Computed values

Crystal  Symmetry  System  Functional  Remark  Result  measured
chalcopyrite AgGaS2  I-42d  at 1 GPa  LDA  -  volume 20.4 Å³/atom  AgGaS2 (I-42d) at ambient pressure: volume 21.30 Å³/atom (diffraction)
lead oxide Pb$_{2}$O$_{3}$  Cmcm  uniaxially strained by +2% along [100], zero transverse strain  PBEsol  -  mean nearest-neighbour distance 2.254 Å; smallest first-neighbour distance of lead 2.213 Å; longest Pb bond length in the first coordination shell 2.935 Å  -
SbVP$_{2}$Br$_{2}$  P-6m2  -  PBE+D3(BJ)  -  volume 23.0 Å³/atom  -
Sr2PtO2S2  Imm2  -  vdW-DF-C09  -  calculated electronic band gap 0.00 eV  -
AuInNI  R3m  -  LDA  -  volume 20.4 Å³/atom  -
HfMo$_{2}$ intermetallic  Fd-3m  -  LDA  without LO-TO splitting  maximum zone-center phonon frequency (no LO-TO splitting) 360 1/cm  -
Mo$_{2}$Re intermetallic  Fmmm  -2% isotropic strain within the (001) plane  PBE  -  density of states within about 0.2 eV of the Fermi energy 0.849 states/eV per atom; Fermi velocity averaged over the Fermi surface 6.813 10⁵ m/s  -
Mo$_{4}$Se$_{7}$Te  Pm  +3% isotropic strain within the (001) plane  r2SCAN+rVV10  -  calculated electronic band gap 0.53 eV  -
Ba$_{2}$Fe$_{4}$P$_{3}$Br$_{3}$  Amm2  +1.5% axial strain in the [100] direction  PBEsol  -  lattice parameter a 5.252 Å; lattice parameter b 7.667 Å; length of lattice vector c 13.20 Å; density 5.189 g/cm3; mean nearest-neighbour distance 2.467 Å; smallest first-neighbour distance of phosphorus 2.228 Å  -
InAl$_{2}$GaPAs$_{3}$  Pm  +1.5% isotropic strain within the (001) plane  PBE  -  volume 24.8 Å³/atom  -
Ge$_{2}$Ga$_{2}$O$_{5}$  P-3m1  -  GW (G0W0 from PBEsol)  -  calculated electronic band gap 1.10 eV  -
L12 Fe$_{3}$Al  Pm-3m  nonmagnetic calculation  PBEsol  -  volume 10.9 Å³/atom  -
black As  -  at a pressure of 1 GPa  PBE+D3(BJ)  without LO-TO splitting  maximum zone-center phonon frequency (no LO-TO splitting) 251 1/cm  As (Cmce) at ambient pressure: highest zone-centre phonon 254.5 cm⁻¹ (295 K, Raman)
platinum telluride PtTe  R-3m  -1.2% isotropic strain within the (10-10) plane  r2SCAN+D3(BJ)  -  length of lattice vector c 19.91 Å; density 11.92 g/cm3; mean nearest-neighbour distance 2.593 Å; smallest first-neighbour distance of platinum 2.593 Å; longest Pt bond length in the first coordination shell 2.728 Å; strain component in the direction normal to (10-10) 1.047 %  unstrained PtTe (ZrCl-type rhombohedral, R-3m): a = 3.961, c = 19.815 Å (200 K, hexagonal setting, single crystal x-ray diffraction)
zinc-blende InP  -  -  GFN1-xTB (tight binding)  -  bulk modulus K 68 GPa  bulk modulus 71.1 GPa (zincblende, ultrasonic)
MgZnSiO4  Imma  -2.4% uniaxial strain along [010]  r2SCAN  -  lattice parameter a 5.720 Å; lattice parameter b 5.636 Å; length of lattice vector c 8.175 Å; density 4.581 g/cm3; mean nearest-neighbour distance 1.773 Å; smallest first-neighbour distance of magnesium 2.057 Å  -
Al$_{2}$PAs  R3m  +1.5% isotropic strain within the (0001) plane  PET-OMat-S (machine-learned potential)  -  volume 22.7 Å³/atom  -
TlZnLaMoO$_{6}$  F-43m  -  LDA  -  hole conductivity effective mass (directional harmonic mean) 1.093 m_0  -
SiC  R-3m  -  rev-vdW-DF2  -  volume 11.4 Å³/atom  SiC (R3m): volume 10.33 Å³/atom (diffraction)
mercury selenide HgSe$_{2}$  Pa-3  -  LDA  -  density of states within about 0.4 eV of the Fermi energy 0.212 states/eV per atom  -
Al$_{2}$Ir intermetallic  P4/mmm  -  SCAN  doubtful  Fermi velocity averaged over the Fermi surface 8.975 10⁵ m/s  -
Ga$_{4}$Al$_{2}$P$_{3}$As$_{3}$  P3m1  +0.5% axial strain in the [11-20] direction  r2SCAN+D3(BJ)  -  electron band mass 0.15 m_0  -
monoclinic SrBiO$_{3}$  -  +4.5% isotropic strain within the (001) plane  HSE06@PBE  -  calculated electronic band gap 0.96 eV  -
chromium iron nickel carbide Cr$_{3}$Fe$_{3}$Ni$_{2}$C$_{2}$  P-4m2  uniaxially strained by +1.6% along [110], zero transverse strain  PET-OMat-S (machine-learned potential)  -  energy difference ΔE with respect to the unstrained lattice 2.197 meV/atom; uniaxial stress (+ tensile, − compressive) 3.978 GPa  -